{"formula": "cubic GeTa", "sg": "P213, No. 198", "xc": "DFT (LDA)", "shear modulus [GPa]": 102, "Young's modulus [GPa]": 262}
{"formula": "L12 Al3Ho", "xc": "DFT-r2SCAN", "shear modulus [GPa]": 73, "Young's modulus [GPa]": 170}
{"formula": "V2WO6", "sg": "P42/mnm", "xc": "r²SCAN+U", "shear modulus [GPa]": 100, "Young's modulus [GPa]": 261}
{"formula": "tetragonal ordered Sr4Ga0.5Al5.5O12Se", "sg": "P-4, No. 81", "xc": "DFT-r2SCAN", "shear modulus [GPa]": 33, "Young's modulus [GPa]": 88}
{"formula": "monoclinic AlCu2S3", "sg": "Cc, No. 9", "xc": "r²SCAN+rVV10", "shear modulus [GPa]": 29, "Young's modulus [GPa]": 80}
{"formula": "orthorhombic Al2Au3Sr3", "sg": "Cmcm, No. 63", "xc": "DFT-r2SCAN", "shear modulus [GPa]": 18, "Young's modulus [GPa]": 47}
{"formula": "L12 Al3Lu", "xc": "DFT-r2SCAN", "shear modulus [GPa]": 76, "Young's modulus [GPa]": 178}
{"formula": "reidite-type HfO4Si", "measured": "HfO4Si (I41/amd): Young's modulus 297 GPa (powder, nanoindentation)", "xc": "r²SCAN+rVV10", "shear modulus [GPa]": 126, "Young's modulus [GPa]": 326}
{"formula": "orthorhombic LaMgRh", "sg": "Pnma, No. 62", "xc": "DFT-r2SCAN", "shear modulus [GPa]": 23, "Young's modulus [GPa]": 62}
{"formula": "trigonal F6GaKZn", "sg": "P312, No. 149", "xc": "DFT-r2SCAN", "shear modulus [GPa]": 18, "Young's modulus [GPa]": 47}
{"formula": "monoclinic C8CoV15", "sg": "Cm, No. 8", "xc": "DFT-r2SCAN", "shear modulus [GPa]": 119, "Young's modulus [GPa]": 304}
{"formula": "trigonal CuPtSn2", "sg": "P-3m1, No. 164", "xc": "r²SCAN+rVV10", "shear modulus [GPa]": 40, "Young's modulus [GPa]": 107}